First-principles data

L12 Pt₃Sn (at 2 GPa) was studied in GGA-PBEsol, where its density of states within about 0.2 eV of the Fermi level equals 0.299 states/eV per atom and its mean Fermi velocity equals 3.021 10⁵ m/s. Within PBE+D3(BJ), BiTaC2 [P63mc] is found to have a hole mass (harmonic mean over directions) of 0.392 m_e. Pt₃Ir₅Si₈ [Cm] was studied in DFT-LDA, where its calculated band gap equals 0.00 eV. Within TPSS, Na₂AgI₃ [P-3m1] is found to have a hole mass (harmonic mean over directions) of 0.938 m_e. Within SevenNet-l3i5 (machine-learned potential), a 2D sheet of HfVS₄ (uniaxial strain εyy = +0.8%, y in-plane and ⊥ shortest lattice vector) is found to have an energy relative to the unstrained cell of 0.334 meV/atom and a uniaxial stress, positive in tension of 0.392 N/m. ordered AgTa₀.₅Nb₀.₅O₃ [Fm-3m] was studied in GGA-PBEsol, where its calculated band gap equals 1.63 eV. MgS [P63mc] was studied in DFT-LDA, where its calculated smallest direct gap equals 3.326 eV. AlGa3O6 [Cm] was studied in GGA-PBE (remark: doubtful: it includes the strain energy of another functional's geometry), where its formation energy equals -2.07 eV/atom. Within LAK, Fe₂Ga [Cmmm] (remark: doubtful: it includes the strain energy of another functional's geometry) is found to have a formation energy of 0.21 eV/atom. Within Tersoff (force field), β-quartz SiO₂ (biaxially strained by +1% in the (0001) plane) is found to have a volume of 14.4 Å³/atom. As measured, unstrained SiO2 (P6222) has a volume of 13.23 Å³/atom (diffraction). RbYOS [Pmm2] was studied in MACE-MPA-0 (machine-learned potential), where its volume equals 28.4 Å³/atom. TiMnCo [Imma] was studied in SevenNet-0 (machine-learned potential) (remark: without LO-TO splitting), where its highest zone-center phonon equals 356 cm-1. GeSi4C5 [R3m] was studied in SevenNet-l3i5+D3(BJ) (machine-learned potential), where its lowest optical phonon at the zone centre (negative if imaginary) equals 117.1 cm⁻¹. TaRuIrCo [Pmmm] was studied in vdW-DF (remark: doubtful: it includes the strain energy of another functional's geometry), where its formation energy equals -0.38 eV/atom. LiBaBi [P-6m2] was studied in MS2, where its hole mass (harmonic mean over directions) equals 0.114 m_e. Within GGA-PBE, ordered PdSe₁.₅S₀.₅ [Pc] (remark: doubtful) is found to have a density of states within about 0.4 eV of the Fermi level of 0.262 states/eV per atom. KHAs₂O₆ [P2₁/c] was studied in GGA-PBE, where its electron effective mass equals 0.56 m_e. BiScO₃ [R3c] (biaxially strained by -1% in the (0001) plane) was studied in GW (G0W0 from PBEsol), where its calculated smallest direct gap equals 4.090 eV. Within WC, rutile VO2 [P42/mnm] (spins ferromagnetic) is found to have a density of states within about 0.4 eV of the Fermi level of 0.554 states/eV per atom, a spin polarisation near the Fermi level of 79.79 % and a largest spin moment on one atom of 0.918 μB. B6N5P [R32] was studied in optB86b-vdW, where its electron effective mass equals 0.76 m_e. Sc₂GaN₃ [P-3m1] ((0001) in-plane biaxial strain of -2.25%, no out-of-plane cell relaxation) was studied in MACE-MPA-0 (machine-learned potential), where its energy relative to the unstrained cell equals 19.17 meV/atom and its mean in-plane stress, positive in tension equals -13.26 GPa. Ge₂SeCTe₅ [P3m1] was studied in rev-vdW-DF2, where its formation energy equals 0.45 eV/atom. Within RPBE, SrHfRu₄Si₄ [C2/m] ((010) in-plane biaxial strain of +1.6%, no out-of-plane cell relaxation) is found to have a density of states within about 0.2 eV of the Fermi level of 0.492 states/eV per atom. Within GGA-PBE, Cd₆S₃Se₂Te [P4/mmm] (at 6 GPa) (remark: doubtful) is found to have a density of states within about 0.4 eV of the Fermi level of 0.140 states/eV per atom. Within GGA-PBE, Li16Ta2N8O [R-3] is found to have a hole mass (harmonic mean over directions) of 2.857 m_e. Within GGA-PBE, AlN [F-43m] (at 3 GPa) (remark: without LO-TO splitting) is found to have a highest zone-center phonon of 651 cm-1. When AlN (F-43m) is measured, the highest zone-centre phonon is 646 cm⁻¹ (film, infrared spectroscopic ellipsometry). Within PBE0, Ga₂S₃ [P-3m1] (in the unit cell of In₂S₃) is found to have a calculated band gap of 1.39 eV. When unstrained Ga2S3 (Cc) is measured, the band gap is 3.4 eV. BaO [P4/nmm] was studied in DFT-LDA (remark: doubtful), where its hole mass (harmonic mean over directions) equals 1.524 m_e. TiSiC₂ [P6₃mc] ((0001) in-plane biaxial strain of -3%, no out-of-plane cell relaxation) was studied in PET-MAD-S 1.6 (machine-learned potential) (remark: without LO-TO splitting), where its highest zone-center phonon equals 876 cm-1. InGaPSb [Pmm2] (-1% biaxial strain in the (001) plane) was studied in r²SCAN, where its energy relative to the unstrained cell equals 1.657 meV/atom and its mean in-plane stress, positive in tension equals -0.944 GPa. Sn2GeSi [P-4m2] (+0.5% biaxial strain in the (001) plane) was studied in r²SCAN+rVV10, where its energy relative to the unstrained cell equals 0.445 meV/atom and its mean in-plane stress, positive in tension equals 0.516 GPa. Ga₂Sn [P6₃/mmc] was studied in revTPSS, where its calculated band gap equals 0.00 eV.